DFT results

cubic V2WRe (Fm-3m, No. 225); r²SCAN; volume 14.1 Å3/atom
tetragonal Fe5Ni2 (I4/mmm, No. 139); r²SCAN; formation energy -0.03 eV per atom
orthorhombic CuNi3O6(110) surface (Cmmm, No. 65); r²SCAN; E_surf 1.18 J/m^2
orthorhombic Ba2Ta2O7 (Cmcm, No. 63); r²SCAN; shear modulus μ 67 GPa; Young's modulus (Y) 167 GPa
Li2CuW2O8 (P-1); r²SCAN+U; largest local moment 0.69 μB; magnetization 0.00 T; energy of the lowest non-ferromagnetic order relative to the ferromagnetic state -2 meV per magnetic atom [lab value: ordered moment = 0.65 μB (for Cu, 1.5 K, neutron powder diffraction)]
hexagonal Sc10Ge3Te3 (P-62m, No. 189); r²SCAN+rVV10; net magnetization 0.19 μB/atom
monoclinic ReSi17N24 (Pm, No. 6); r²SCAN; largest local moment 0.39 μB; magnetization 0.00 T; energy of the lowest non-ferromagnetic order relative to the ferromagnetic state -1 meV per magnetic atom
tetragonal NiSb2O4(110) surface (P42/mbc, No. 135); r²SCAN+U; H adsorption energy at an anion site 0.86 eV
tetragonal Y2ZrN3 (I4/mmm, No. 139); r²SCAN; shear modulus μ 144 GPa; Young's modulus (Y) 346 GPa